Calculated properties

[revPBE+D3] SrIn2O4 in Pnma: V/N = 13.5 Å^3/atom; vs measured: volume 13.10 Å³/atom (diffraction)
[r²SCAN0] Rb3Nb2AsSe11 in Cc, no. 9: V/N = 30.4 Å^3/atom; vs measured: volume 29.12 Å³/atom (diffraction)